First-principles data

* rock-salt ZnS: MACE-MPA-0 (machine-learned potential) shear modulus (Hill average) 46.26 GPa, Young's modulus (Hill average) 117.3 GPa, elastic constant C11 131.4 GPa, elastic constant C12 61.01 GPa, elastic constant C44 55.52 GPa, Poisson's ratio (Hill average) 0.269; vs expt.: ZnS (F-43m): Poisson's ratio = 0.32 (295 K, Voigt-Reuss-Hill average of measured elastic constants); ZnS (phase not stated): Young's modulus = 75 GPa (single crystal); ZnS (β, F-43m): shear modulus = 31.8 GPa (polycrystal)
* Mg6SeTe5 [Cmmm]: PET-MAD-S 1.6 (machine-learned potential) shear modulus (Hill average) 31.28 GPa, Young's modulus (Hill average) 76.55 GPa, Poisson's ratio (Hill average) 0.224, longitudinal speed of sound in a polycrystal 4.328 km/s, transverse speed of sound in a polycrystal 2.582 km/s, elastic Debye temperature 289.3 K
* SiSn [P3m1]: DFT-LDA shear modulus (Hill average) 37.24 GPa, Young's modulus (Hill average) 93.60 GPa, elastic constant C11 118.6 GPa, elastic constant C12 41.24 GPa, elastic constant C13 29.67 GPa, elastic constant C33 139.3 GPa
* rhombohedral WGa₃Al₃O₁₂ [No. 146]: PET-OMAD-S (machine-learned potential) shear modulus (Hill average) 98.30 GPa, Young's modulus (Hill average) 255.6 GPa, elastic constant C11 335.4 GPa, elastic constant C12 134.7 GPa, elastic constant C13 164.0 GPa, elastic constant C33 324.8 GPa
* B3 AlP: SevenNet-0 (machine-learned potential) shear modulus (Hill average) 30.68 GPa, Young's modulus (Hill average) 82.26 GPa, elastic constant C11 114.3 GPa, elastic constant C12 71.95 GPa, elastic constant C44 39.36 GPa, Poisson's ratio (Hill average) 0.341
* Y2In3N5 [Immm]: PET-MAD-S 1.6 (machine-learned potential) shear modulus (Hill average) 95.11 GPa, Young's modulus (Hill average) 238.3 GPa, Poisson's ratio (Hill average) 0.253, longitudinal speed of sound in a polycrystal 6.270 km/s, transverse speed of sound in a polycrystal 3.606 km/s, elastic Debye temperature 501.4 K
* tetragonal InSi₂VO₈ [No. 119]: PET-MAD-S 1.6 (machine-learned potential) shear modulus (Hill average) 85.29 GPa, Young's modulus (Hill average) 226.4 GPa, elastic constant C11 377.4 GPa, elastic constant C12 94.14 GPa, elastic constant C13 147.4 GPa, elastic constant C33 450.6 GPa
* Fe5Co2Ni3 [P4/mmm]: EAM (force field) shear modulus (Hill average) 47.81 GPa, Young's modulus (Hill average) 128.8 GPa, elastic constant C11 254.0 GPa, elastic constant C12 38.58 GPa, elastic constant C13 127.3 GPa, elastic constant C33 168.7 GPa
* CoPt2Si6 [Immm]: MACE-MPA-0 (machine-learned potential) shear modulus (Hill average) 29.72 GPa, Young's modulus (Hill average) 83.62 GPa
* rhombohedral ordered Mg₀.₇₅Zn₀.₂₅O [No. 166]: GGA-PBEsol shear modulus (Hill average) 103.7 GPa, Young's modulus (Hill average) 257.7 GPa, energy relative to the C2/m structure 3.87 meV/atom
* monoclinic IrTi₂HfSi₄ [No. 6]: MACE-MPA-0 (machine-learned potential) shear modulus (Hill average) 55.17 GPa, Young's modulus (Hill average) 145.6 GPa, Poisson's ratio (Hill average) 0.320, longitudinal speed of sound in a polycrystal 5.089 km/s, transverse speed of sound in a polycrystal 2.621 km/s, elastic Debye temperature 354.6 K
* cubic ReBa₂LiO₆ [No. 225], in the LiSr₂ReO₆ lattice: r²SCAN shear modulus (Hill average) 70.46 GPa, Young's modulus (Hill average) 183.3 GPa, elastic constant C11 218.3 GPa, elastic constant C12 121.0 GPa, elastic constant C44 90.31 GPa